DFT results

* molybdite (MoO$_{3}$): rev-vdW-DF2 theoretical smallest direct gap 2.632 eV; vs experimental value: MoO3 (orthorhombic alpha-MoO3, Pnma): smallest direct gap 3.2 eV (nanostructure, diffuse reflectance spectroscopy)
* N$_{3}$NaSi$_{2}$ (space group Cmc2$_{1}$), (110)-oriented surface, 9.5 Å thick film: DFT-PBEsol theoretical smallest direct gap 3.309 eV
* AgBiO2 (space group C2/m), (010) surface, 7.1 Å film: DFT (LDA) theoretical smallest direct gap 1.656 eV
* Ag$_{2}$GeS$_{3}$ (space group Cmc2$_{1}$): DFT-HSE06 theoretical smallest direct gap 1.716 eV; vs experimental value: smallest direct gap 2.13 eV (powder, UV-vis diffuse reflectance)
* CdZnSSe (space group P3m1): DFT-PBEsol theoretical smallest direct gap 1.118 eV; vs experimental value: Cd0.5Zn0.5S0.5Se0.5 (wurtzite, P63mc): band gap 2.43 eV (film, 300 K, optical transmission)
* Ge$_{2}$SeTe (space group Pmc2$_{1}$): PBE0@PBE theoretical smallest direct gap 1.424 eV
* SSiZr (space group P4/nmm), (100)-oriented surface, 7.0 Å thick film: DFT-r2SCAN theoretical smallest direct gap 0.176 eV
* PbFCl-type FISr: DFT-HSE06 theoretical smallest direct gap 5.468 eV
* CuLiO (space group I4/mmm), (110)-oriented surface, 12.0 Å thick film: RPBE theoretical smallest direct gap 1.728 eV
* cerussite (CO$_{3}$Pb) (space group Pnma): DFT-PBE theoretical smallest direct gap 3.430 eV; vs experimental value: band gap 4.4 eV
* Al$_{4}$AsP$_{2}$Sb (space group R3m), (11$\bar{2}$0)-oriented surface, 4.0 Å thick film: revPBE+D3(BJ) theoretical smallest direct gap 1.998 eV
* LuNaS$_{2}$ (space group R$\bar{3}$m), (11$\bar{2}$0)-oriented surface, 7.7 Å thick film: HSE06@PBE theoretical smallest direct gap 3.670 eV
* Al$_{2}$AsSb (space group P3m1), (11$\bar{2}$0)-oriented surface, 10.4 Å thick film: DFT-HSE06 theoretical smallest direct gap 1.976 eV
* GeO$_{4}$Si (space group P$\bar{4}$2$_{1}$m): DFT-r2SCAN theoretical smallest direct gap 3.762 eV
* orthorhombic GeS (space group Pnma), sheet, 2 layers: PBE0@PBE theoretical smallest direct gap 2.795 eV; vs experimental value: bulk GeS (Pnma): smallest direct gap 1.6 eV (single crystal, room-temperature absorption)
* AgCl, slab model of the (001) surface, ~11 Å thick, outermost Ag replaced by Na: DFT-HSE06 theoretical smallest direct gap 4.768 eV
* 1T-Se$_{2}$Sn (space group P$\bar{3}$m1), 2D sheet, 2 monolayers: PBEsol+D3(BJ) theoretical smallest direct gap 0.919 eV; vs experimental value: bulk Se2Sn (CdI2 type, P-3m1): smallest direct gap 1.62 eV (single crystal, 300 K, forbidden direct transitions, optical absorption edge)
* Ga3PAs2 (space group Imm2): DFT-PBEsol theoretical smallest direct gap 0.844 eV
* SnGeO4 (space group Cmmm), (010) surface, 6.6 Å film: vdW-DF2 theoretical smallest direct gap 1.073 eV
* AlGaNP (space group P3m1), (11$\bar{2}$0)-oriented surface, 7.0 Å thick film: DFT-HSE06 theoretical smallest direct gap 2.028 eV
* Ta2O5 (space group Cmmm), (010) surface, 19.7 Å film: HSE06@PBE theoretical smallest direct gap 3.863 eV; vs experimental value: bulk Ta2O5 (Amm2): band gap 4.0 eV (powder, diffuse reflectance)
* MoSTe (space group R3m): HSE06@PBE theoretical smallest direct gap 1.823 eV
* chalcopyrite CuInSe2 (space group I-42d), (110) surface, 4.2 Å film: DFT-PBE theoretical smallest direct gap 1.173 eV; vs experimental value: bulk CuInSe2 (chalcopyrite, I-42d): band gap 1.0 eV (direct)
* sinoite (N$_{2}$OSi$_{2}$), (010)-oriented surface, 8.2 Å thick film: DFT-PBE theoretical smallest direct gap 3.287 eV
* ScInO3 (space group R-3), (0001) surface, 9.6 Å film: DFT (LDA) theoretical smallest direct gap 3.017 eV
* alpha-cristobalite GeO$_{2}$, (001)-oriented surface, 7.3 Å thick film: LAK theoretical smallest direct gap 2.631 eV; vs experimental value: bulk GeO2 (rutile, P42/mnm): band gap 4.68 eV (10 K, optical absorption)
* rock-salt KCl (space group Fm-3m), (001) surface, 6.2 Å film: DFT-HSE06 theoretical smallest direct gap 6.151 eV; vs experimental value: bulk KCl (NaCl structure, Fm-3m): band gap 8.5 eV (approximate value)
* BiSbSe$_{3}$ (space group Pnma), (100)-oriented surface, 5.8 Å thick film: DFT-PBEsol theoretical smallest direct gap 1.178 eV
* wurtzite CdTe (space group P6$_{3}$mc), (10$\bar{1}$0)-oriented surface, 15.9 Å thick film: DFT (LDA) theoretical smallest direct gap 1.046 eV; vs experimental value: CdTe (hexagonal, P63mc): optical gap 1.41 eV (SILAR-grown polycrystalline film, 272 nm thick, grain size about 22 nm)
* InTe (space group I4/mcm), (101)-oriented surface, 5.4 Å thick film: DFT-r2SCAN theoretical smallest direct gap 0.749 eV; vs experimental value: bulk InTe (I4/mcm): band gap 0.22 eV (polycrystal, optical absorption)
* Na$_{2}$Se, slab model of the (110) surface, ~10 Å thick, outermost Na replaced by Ag: HSE06@PBE theoretical smallest direct gap 1.344 eV
* α-GaLiO$_{2}$ (space group R$\bar{3}$m), (11$\bar{2}$0)-oriented surface, 7.3 Å thick film: HSE06@PBE theoretical smallest direct gap 4.132 eV; vs experimental value: bulk GaLiO2 (orthorhombic, Pna21): band gap 5.6 eV